{"compound": "TaMoN", "space_group": "P3m1", "method": "SevenNet-l3i5 (machine-learned potential)", "bulk modulus [GPa]": 272}
{"compound": "BaAlGe", "space_group": "P-6m2", "method": "PBEsol+D3(BJ)", "bulk modulus [GPa]": 52}
{"compound": "MgZnO₂", "space_group": "Pmn2₁", "method": "SevenNet-l3i5 (machine-learned potential)", "bulk modulus [GPa]": 122}
{"compound": "ZrTi₃Si₄", "space_group": "Pm", "method": "PET-MAD-S 1.6 (machine-learned potential)", "bulk modulus [GPa]": 136}
{"compound": "ZrTiInC", "space_group": "P-6m2", "experiment": "ZrTiInC (MAX 211): bulk modulus 131 GPa (anvil cell compression)", "method": "PET-OMat-S (machine-learned potential)", "bulk modulus [GPa]": 112}
{"compound": "hcp Cu", "space_group": "P6₃/mmc", "experiment": "Cu (fcc, Fm-3m): bulk modulus 139 GPa (synchrotron powder XRD under pressure)", "method": "DFT (PBE)", "bulk modulus [GPa]": 138}
{"compound": "GaVO4", "space_group": "Cmmm", "method": "DFT (PBE)", "bulk modulus [GPa]": 176}
{"compound": "half-Heusler NbFeSb", "method": "WC", "bulk modulus [GPa]": 182}
{"compound": "Pt", "space_group": "Fm-3m", "experiment": "bulk modulus 278.3 GPa (fcc)", "method": "DFT-LDA", "bulk modulus [GPa]": 321}
{"compound": "BaPbO₂", "space_group": "R-3m", "method": "MACE-MPA-0 (machine-learned potential)", "bulk modulus [GPa]": 39}
{"compound": "Hg₃InGa₂C₃", "space_group": "P-62m", "method": "PET-MAD-S 1.6 (machine-learned potential)", "bulk modulus [GPa]": 85}
{"compound": "In2GaSb3", "space_group": "Imm2", "method": "DFT (r2SCAN)", "bulk modulus [GPa]": 46}
{"compound": "EuBi₃", "space_group": "P4/mmm", "method": "DFT (r2SCAN)", "bulk modulus [GPa]": 49}
{"compound": "In₄PAs₂Sb", "space_group": "Cm", "method": "DFT (PBEsol)", "bulk modulus [GPa]": 54}
{"compound": "Al₄As₃P", "space_group": "P-43m", "method": "GFN1-xTB (tight binding)", "bulk modulus [GPa]": 68}
{"compound": "Sc₃GaN₄", "space_group": "Pmmm", "system": "cell parameters taken from Sc₃InN₄", "method": "r²SCAN+rVV10", "bulk modulus [GPa]": 163}
{"compound": "GeSi11", "space_group": "P3m1", "method": "GFN1-xTB (tight binding)", "bulk modulus [GPa]": 83}
{"compound": "GeSi3C6", "space_group": "Cm", "method": "MACE-MPA-0 (machine-learned potential)", "remark": "doubtful: this method may have relaxed the cell to another structure than the given one", "bulk modulus [GPa]": 150}
{"compound": "MoCu", "space_group": "P4/mmm", "method": "DFT (PBE)", "bulk modulus [GPa]": 197}
{"compound": "zincblende SiGe", "space_group": "F-43m", "method": "DFT (PBE)", "bulk modulus [GPa]": 74}
{"compound": "MgInAlO4", "space_group": "R3m", "method": "SevenNet-l3i5 (machine-learned potential)", "bulk modulus [GPa]": 151}
{"compound": "PtSn₂", "space_group": "Fm-3m", "system": "cell parameters taken from PtGa₂", "method": "DFT (PBE)", "bulk modulus [GPa]": 301}
{"compound": "Y₂MnFePb₂", "space_group": "P-4m2", "method": "PET-OMat-S (machine-learned potential)", "bulk modulus [GPa]": 65}
{"compound": "Co₃Pd", "space_group": "P-6m2", "method": "MACE-MPA-0 (machine-learned potential)", "bulk modulus [GPa]": 190}